First-principles data

Calculations on the (100) surface plane of Zn9Hf2Sc (C2/m) (4.2-Å-thick slab) with DFT-LDA (remark: doubtful: it includes the strain energy of another functional's geometry) yield a surface energy σ of 2.12 J/m^2.
Calculations on the (100) surface plane of Al2AgTi (I-4m2) (7.8-Å-thick slab) with PBEsol+SOC yield a theoretical band gap of 0.00 eV.
Calculations on a neutral H interstitial in ScWF6 (Fm-3m) (32-atom cell, from the pure elements) with PET-MAD-S 1.6 (machine-learned potential) yield an energy of formation of 2.50 eV.
With mBEEF, we obtain for the neutral v_Nb defect (next to 5 Nb and 3 Ta) in Nb5Ta2 (C2/m) (28-atom supercell, Nb-rich conditions) (remark: doubtful: it includes the strain energy of another functional's geometry) an energy of formation of 3.11 eV.
With r2SCAN meta-GGA, we obtain for a neutral O vacancy (site 1 of 4) in MgZn7O8 (C2) (32-atom cell, from the pure elements) an energy of formation of 4.09 eV.
Calculations on orthorhombic perovskite AlScO3 with SevenNet-0 (machine-learned potential) yield a volume of 9.6 Å3/atom. As measured, it has a volume of 9.30 Å³/atom (283 K, diffraction).
With r²SCAN+D3(BJ), we obtain for a 2D slab of OsO2Cl2 (I4/mmm) (1 layer thick) (remark: doubtful) a net magnetic moment μ of 0.23 Bohr magnetons per atom.
Calculations on Au substituting for Zn in LaZnSi (P-6m2) (1 in 8) with HSE06 hybrid DFT yield a ΔE_sub of -0.51 eV.
With WC, we obtain for Al3Ag2Sr (P6/mmm) an average DOS within approximately ±0.4 eV of the Fermi level of 0.286 states/eV per atom.
Calculations on the (110) surface of VSn (I4/mmm) (9.0 Å film) with PET-OMat-S (machine-learned potential) yield a surface energy σ of 1.16 J/m^2.
With HSE06 hybrid DFT, we obtain for a neutral In-on-P antisite in In5P2AsSb2 (Cm) (30-atom cell, from the pure elements) (remark: doubtful) an energy of formation of 2.36 eV.
Calculations on the (100) surface of V5Mo2 (C2/m) (4.5 Å film) with r2SCAN meta-GGA yield an electron work function of 3.65 eV.
With r2SCAN meta-GGA, we obtain for the neutral Mo_S defect (next to 2 Mo and 1 Ti) in a sheet of ReMoTiS6 (cell size N_atoms = 27) an average DOS within approximately ±0.4 eV of the Fermi level of 0.204 states/eV per atom.
With r2SCAN meta-GGA, we obtain for Ca3SeTe2 (P-3m1) a hole effective mass mh* harmonically averaged over directions of 0.385 m0.
Calculations on a neutral Zr vacancy (site 2 of 2) in ScZr4Se8 (R-3m) (26-atom cell, from the pure elements) with r2SCAN meta-GGA yield an energy of formation of 4.57 eV.
Calculations on a (10-10)-oriented film of Ga3RhY2 (slab thickness of about 14 Å, indexed in the ordered cell, Ga atoms nearest the surface replaced with Pb) with HSE06 hybrid DFT yield an electron work function of 3.21 eV.
With HSE06 hybrid DFT, we obtain for the (001) surface plane of Mo6Ta5Hf (Immm) (20.4-Å-thick slab) a theoretical band gap of 0.00 eV.
With TM, we obtain for Al4CdAs4Se (Cm) (remark: doubtful) a CBM effective mass of 0.34 m0.
With GGA-PBEsol, we obtain for ZnMg2BeS4 (C2) (remark: doubtful: it relaxed to a cell whose proportions differ from the given one's by over 8%) an energy relative to the composition-weighted average of BeZn3S4 and BeMg3S4 in their I-42m forms of 1.343 meV per atom.
With GGA-PBEsol, we obtain for Be2Sn2P2BiSb (P1) a volume of 23.7 Å3/atom.
Calculations on the (110) surface plane of Ba2Se3 (I41md) (8.6-Å-thick slab) with HISS+SOC yield a theoretical Eg (direct) of 2.812 eV.
Calculations on a neutral Ag interstitial in Ag3AsO4 (P-1) (32-atom cell, from the pure elements) with WC (remark: doubtful: it includes the strain energy of another functional's geometry) yield an energy of formation of 0.84 eV.
With SevenNet-l3i5 (machine-learned potential), we obtain for the neutral v_As defect (next to 3 Mg and 6 Ru) in RuMgAs (P-62m) (54-atom cell, μi = μi(pure element)) an energy of formation of 2.02 eV.
Calculations on a neutral Hf-on-Sn antisite in HfSnSi2O8 (Cmmm) (48-atom cell, from the pure elements) with PET-OMat-S (machine-learned potential) yield an energy of formation of -5.62 eV.
Calculations on ZnLiPO4 (I-4) with RS-DDH yield a theoretical largest spacing between adjacent energy levels near the Fermi level of 8.076 eV and a theoretical HOMO-LUMO gap of 8.076 eV.
Calculations on the Sb_Si defect in Bi2SiO5 (Cmc21) (substitution level 1/4) with HSE06 hybrid DFT yield a theoretical largest spacing between adjacent energy levels near the Fermi level of 1.702 eV, a theoretical HOMO-LUMO gap of 1.275 eV, a total spin moment per cell of 1 μB and a max. atomic spin moment ms of 0.193 μB.
With PBEsol+DMFT, we obtain for Co4FeHf (F-43m) a highest long-lived on-site d-electron moment in the paramagnetic (PM) phase of 2.589 μB and a max. instantaneous d moment of 2.787 μB.
Calculations on the neutral Na_Pd defect in a sheet of PdNa2Cl6 (36-atom cell, μi = μi(pure element)) with HSE06 hybrid DFT (remark: doubtful: it includes the strain energy of another functional's geometry) yield an energy of formation of 3.69 eV.
With r²SCAN+D3(BJ), we obtain for SnVHf2Se8 (P2/m) (remark: not the ground state; doubtful) a net magnetic moment μ of 0.10 Bohr magnetons per atom.
With r2SCAN meta-GGA, we obtain for the Zn_Zr defect in scheelite ZrGeO4 (substitution level 1/8) a ΔE_sub of 11.68 eV.
With GAM, we obtain for Ni2ScAsO6 (R3) a max. atomic spin moment ms of 1.413 μB.
Calculations on the Cl_O defect (next to 2 Ru) in RuTaBa2O6 (Cmmm) (substitution level 1/18) with HSE06 hybrid DFT yield an average DOS within approximately ±0.4 eV of the Fermi level of 0.003 states/eV per atom, a total spin moment per cell of 2 μB and a max. atomic spin moment ms of 0.970 μB.